DFT results

DFT-PBEsol predicts that TiCoSi (P-62m) (+2% uniaxial strain along [1-100]) has a density of states within about 0.2 eV of the Fermi energy of 0.788 states/eV per atom, a strain-induced change in total energy of 3.786 meV atom⁻¹ and a tension-positive uniaxial stress of 4.757 GPa.

PBE+D3 predicts that InBNP (P3m1) (at 4 GPa) has a volume of 14 Å³/atom.

r2SCAN+rVV10 predicts that cubic GeSe has a polycrystalline P-wave velocity of 4.793 km s⁻¹, an aggregate shear-wave velocity V$_S$ of 2.935 km s⁻¹ and a Debye temperature Θ$_D$ from the average sound velocity of 344.6 K.

DFT-PBEsol predicts that cubic Fe1 Sb1 Ta1 (F$\bar{4}$3m, No. 216) (keeping the VFeSb lattice) has a frequency of the lowest Γ-point optical mode (negative values denote imaginary frequencies) of 214.6 cm⁻¹.

DFT-PBE gives hexagonal Mo1 N1 (P6$_3$/mmc, No. 194) (+1.6% (0001) biaxial strain) a strain perpendicular to the (0001) plane of -0.862 %.

MACE-MPA-0 (machine-learned potential) gives orthorhombic Ge3 Hf1 O8 (Pmmm, No. 47) a volume of 11 Å³/atom.

AM05 predicts that trigonal Al1 In1 N3 Sc1 (P3m1, No. 156) has a volume of 11 Å³/atom.

PBE0@PBE gives a sheet of SrPbPBr (remark: doubtful) a conduction band minimum below the vacuum level of 4.2 eV.

GFN1-xTB (tight binding) gives Al3PAs2 (Cc) a Voigt–Reuss–Hill shear modulus of 31.84 GPa, an E$_{VRH}$ of 82.73 GPa, a maximum zone-centre phonon frequency ω$_{max}$ of the modelled cell of 406.9 cm⁻¹, a relative energy E$_{rel}$ (reference: Imm2 ordering) of -0.322 meV atom⁻¹, a Poisson's ratio (Hill) of 0.299 and a Vickers hardness (empirical model) of 4.808 GPa.

DFT-PBE gives TiAl3-type TaGa$_3$ (at 6 GPa) a volume of 15 Å³/atom. Experimentally, TaGa3 (I4/mmm) at ambient pressure has a volume of 16.05 Å³/atom (diffraction).

SCAN predicts that cubic Al3 Rh1 (Pm$\bar{3}$m, No. 221) has a frequency of the lowest Γ-point optical mode (negative values denote imaginary frequencies) of 127.4 cm⁻¹.

PET-OMat-S (machine-learned potential) predicts that monoclinic Al1 N4 Sc2 Y1 (C2/m, No. 12) has a compression modulus of 183 GPa.

DFT-r2SCAN gives tetragonal Cd3 S1 Te2 (I4/mmm, No. 139) a ρ of 6.647 g/cm^3, an average nearest-neighbour interatomic distance of 2.789 Å, an a of 4.172 Å, a cell parameter along the c axis of 17.93 Å and an average distance from the Cd site to its 6 nearest neighbors of 2.968 Å.

DFT (LDA) predicts that rock-salt SnSe (Fm-3m) has a Voigt–Reuss–Hill shear modulus of 32.00 GPa, an E$_{VRH}$ of 81.48 GPa, a C$_{11}$ of 153.5 GPa, a C$_{12}$ of 13.09 GPa, a C$_{44}$ of 17.72 GPa and a Poisson's ratio (Hill) of 0.273. In experiments on SnSe (α, Pnma), the shear modulus is 16 GPa, the Young's modulus is 39 GPa and the Poisson's ratio is 0.22.

SevenNet-0 (machine-learned potential) predicts that Sc2YInO6 (Cm) has a compression modulus of 128 GPa.

GW (G0W0@PBE) gives cubic CsPbBr$_3$ (Pm$\bar{3}$m, No. 221) (+3% (111) biaxial strain) a computed lowest direct bandgap of 2.365 eV.

rSCAN gives MnCr2O4 (Fd-3m) a total magnetic moment per atom of 0.1 Bohr magnetons per atom. In experiments on MnCr2O4 (Fd-3m), the saturation moment per atom is 0.171 μB (spinel).

DFT-PBEsol gives orthorhombic ordered Sn$_{0.5}$Ge$_{0.25}$Si$_{0.25}$O$_2$ (Cmmm, No. 65) (under uniaxial strain of -2.4% in the [001] direction) a strain-induced change in total energy of 6.863 meV atom⁻¹ and a tension-positive uniaxial stress of -8.877 GPa.

DFT-r2SCAN gives rhombohedral Br1 Cu1 F1 Li1 (R3m, No. 160) (remark: doubtful: it includes the strain energy of another functional's geometry) a heat of formation of -1.5 eV/atom.

PBE+D3(BJ) gives CuYTe2 (P-4m2) a ρ of 6.655 g/cm^3, an average nearest-neighbour interatomic distance of 2.886 Å, an a of 4.952 Å, a cell parameter along the c axis of 4.147 Å and an average distance from the Y site to its 4 nearest neighbors of 2.886 Å.

rVV10 predicts that trigonal Ge2 Mg1 O5 Zr1 (P3m1, No. 156) (remark: without LO-TO splitting) has a highest-frequency Γ mode without LO–TO splitting of 674 cm⁻¹.

PBE0@PBE predicts that Al4P3As (Amm2) (-1.2% biaxial strain in the (001) plane) has a computed lowest direct bandgap of 2.759 eV.

revTPSS gives orthorhombic Ag1 Ni1 (Cmmm, No. 65) a total magnetic moment per atom of 0.2 Bohr magnetons per atom.

DFT-PBEsol predicts that Sb3Se2 (P-421m) has a heat of formation of 0.1 eV/atom.

DFT-PBE gives B2NP (P3m1) a volume of 9 Å³/atom.

DFT-r2SCAN predicts that MoSi2-type AlAu$_2$ (keeping the MnAu$_2$ lattice) has a frequency of the lowest Γ-point optical mode (negative values denote imaginary frequencies) of 82.71 cm⁻¹.

DFT-PBE gives orthorhombic O4 Sc1 Ta1 (Cmmm, No. 65) (remark: doubtful) an electron effective mass m* of 0.88 m_e.

PBE+D3(BJ) predicts that orthorhombic Br1 S1 Sb1 (Pnma, No. 62) (+2.25% (001) biaxial strain, out-of-plane dimension fixed) has a strain-induced change in total energy of 4.398 meV atom⁻¹ and an average in-plane stress (tensile positive) of 1.193 GPa.

DFT-PBEsol gives monoclinic La1 O8 Sc1 Ta2 (Cm, No. 8) (under uniaxial strain of +1% in the [100] direction) a computed band gap E$_g$ of 3.4 eV.

AM05 gives TiSiO4 (F-43m) a Voigt–Reuss–Hill shear modulus of 25.97 GPa, an E$_{VRH}$ of 72.50 GPa, a Poisson's ratio (Hill) of 0.396, a polycrystalline P-wave velocity of 8.958 km s⁻¹ and an aggregate shear-wave velocity V$_S$ of 3.720 km s⁻¹.

DFT-r2SCAN predicts that orthorhombic ordered Hf$_{0.25}$Ti$_{0.75}$O$_2$ (Immm, No. 71) (+2.4% (001) biaxial strain) has a volume of 11 Å³/atom.

AM05 predicts that monoclinic Bi2 Se5 Sn2 (Cm, No. 8) has a volume of 29 Å³/atom.